Crystal	Symmetry	Case	Theory	Calculated electronic band gap [eV]	observed
tetragonal calcium copper oxide (CaCu2O4)	I41/a	-	GW (G₀W₀@r²SCAN)	1.74	-
monoclinic Cu2ZrSe2S	C2/m	-	GW (G₀W₀@r²SCAN)	1.26	-
trigonal cesium gold selenide (CsAu3Se2)	P-3m1	-	GW (G₀W₀@r²SCAN)	3.03	-
triclinic copper indium selenide (CuIn3Se5)	P1	-	GW (G₀W₀@r²SCAN)	1.22	CuIn3Se5 (phase not stated): band gap 1.23 eV
tetragonal Cu2MgGeTe4	I-42m	-	GW (G₀W₀@r²SCAN)	0.92	-
rhombohedral barium chromium oxide (Ba2Cr7O14)	R-3m	-	HSE06	0.57	-
monoclinic lead copper oxide (PbCu2O2)	C2/c	on the r2SCAN structure	G₀W₀@PBE	1.47	band gap 1.7 eV (powder, optical measurement)
monoclinic AgCu2O2(SO4)2	C2/m	-	HSE06	1.09	-
orthorhombic BaCu2SnSe4 (copper barium tin selenide)	Ama2	-	GW (G₀W₀@r²SCAN)	1.56	band gap 1.8 eV
(Mg0.619Mn0.381)2Si	Fm-3m	randomly mixed alloy	HSE06	0.56	-
triclinic tungsten technetium telluride (WTcTe4)	P1	-	HSE06	0.10	-
rhombohedral NpNCl	R-3m	-	HSE06	1.25	-